DFT results

crystal & symmetry & expt. & functional & remark & result \\
\hline
Cs$_2$PIF$_6$ & P312 & - & a learned potential, harmonic, on a structure that the potential relaxed and DFT didn't & - & lowest Γ-point optical phonon frequency from a machine-learned potential (negative if imaginary) 27 cm^-1; MLIP highest zone-center phonon frequency without the non-analytical correction 868 cm^-1; phonon ω$_{min}$ over cell-doubling q (ML potential, < 0 if imaginary) -3 cm^-1; maximum phonon frequency (machine-learning potential) 905 cm^-1 \\
sodium tantalum oxide NaTaO$_3$ & R3c & - & r²SCAN & - & incompressibility 141 GPa \\
Rb2WO4 & C2/m & - & GGA-PBE & - & heat of formation -2.21 eV per atom \\
lithium copper iodide LiCuI$_2$ & P3m1 & - & r²SCAN+rVV10 & - & mean atomic volume 29.0 Å³ per atom \\
BaHgSe2 & Pmc21 & - & HSEsol & - & total magnetic moment per atom 0.00 Bohr magnetons per atom \\
Rb2CaSi4 & P21/m & - & HSE & - & calculated band gap 1.90 eV \\
full-Heusler Fe$_2$TiGe & - & - & r²SCAN & - & heat of formation -0.29 eV per atom \\
titanium phosphide Ti$_8$P$_{15}$ & Pm & - & r²SCAN & - & total magnetic moment per atom 0.00 Bohr magnetons per atom \\
Li-Sn compound Li$_5$Sn & P6/mmm & - & r²SCAN & - & mean atomic volume 18.2 Å³ per atom \\
lithium thallium manganese fluoride LiTl$_9$Mn$_3$F$_{24}$ & P4/mmm & - & r²SCAN+U & the magnetic order is undecided & largest site-resolved magnetic moment 2.49 Bohr magnetons; magnetisation μ$_{0M}$ 0.06 T; energy by which FM order is favored over the best competing order 0.0 meV per magnetic atom \\
ClO$_2$F & Cm & - & HSE & - & calculated minimum vertical gap between the valence and conduction bands 4.46 eV \\
Mg$_2$P$_2$Se$_6$ & R$\bar{3}$ & - & HSE & - & calculated band gap 3.01 eV \\
TiWCl6 & C2 & - & r²SCAN+U & - & heat of formation -1.47 eV per atom \\
uranium antimonide U$_2$Sb & Pnma & - & r²SCAN & - & total magnetic moment per atom 0.92 Bohr magnetons per atom \\
VFeB2 & Pmc21 & - & r²SCAN & - & mass density 6.20 g/cm3; energy relative to competing phases 75 meV/atom; cohesive energy 5.98 eV per atom; D(E$_F$) 0.46 per eV per atom \\
MgCN$_2$ & R$\bar{3}$m & - & HSE & - & calculated minimum vertical gap between the valence and conduction bands 5.90 eV \\
PbMn$_2$O$_3$(CO$_3$) & R3 & - & r²SCAN+rVV10 & - & heat of formation -1.73 eV per atom \\
GdXeBr$_3$ & I4$_1$32 & - & r²SCAN+rVV10 & - & total magnetic moment per atom 0.00 Bohr magnetons per atom \\
alpha-ZnP$_2$O$_6$ & C2/c & ZnP2O6 (amorphous): density 2.88 g/cm³ (melt-quenched glass) & r²SCAN+rVV10 & - & mass density 3.68 g/cm3; energy relative to competing phases -42 meV/atom; cohesive energy 5.14 eV per atom \\
IrMo2Te4I3 & P312 & - & HSE & - & calculated band gap 1.42 eV \\
Si2O3(OH)2·2H2O & P1 & - & r²SCAN+rVV10 & - & mass density 1.78 g/cm3; energy relative to competing phases 31 meV/atom; cohesive energy 4.74 eV per atom \\
RbAuO2 & Cmcm & - & r²SCAN+rVV10 & - & total magnetic moment per atom 0.00 Bohr magnetons per atom \\
Eu-Ir-Ga compound EuIr$_2$Ga$_2$ & I4/mmm & - & r²SCAN & - & mass density 12.13 g/cm3; energy relative to competing phases -49 meV/atom; cohesive energy 5.12 eV per atom; D(E$_F$) 0.51 per eV per atom \\
Rb2SeBr2F4 & I4/mmm & - & r²SCAN+rVV10 & - & heat of formation -1.95 eV per atom \\
yttrium bismuth arsenide Y$_2$BiAs & R$\bar{3}$m & - & r²SCAN & - & mean atomic volume 27.9 Å³ per atom \\
Rb2HgO2 & I4/mmm & - & GGA-PBE & - & calculated minimum vertical gap between the valence and conduction bands 2.11 eV \\
sodium silver tungsten oxide NaAgWO$_4$ & P4$_1$22 & - & HSE & - & total magnetic moment per atom 0.00 Bohr magnetons per atom \\
thallium iodide TlI & P6$_3$/mmc & - & r²SCAN & - & total magnetic moment per atom 0.00 Bohr magnetons per atom \\
FeGaF6 & R-3, rhombohedral & - & r²SCAN & - & shear modulus μ 44 GPa; Young modulus 91 GPa \\
titanium iron hydride TiFeH$_4$ & Cmcm & - & r²SCAN & - & heat of formation -0.12 eV per atom \\
Cu2CdCl4 & I-4 & - & HSE & - & calculated band gap 2.48 eV \\
potassium telluride K$_2$Te$_3$ & Pnma & volume 38.32 Å³/atom (diffraction) & r²SCAN+rVV10 & - & mean atomic volume 36.8 Å³ per atom \\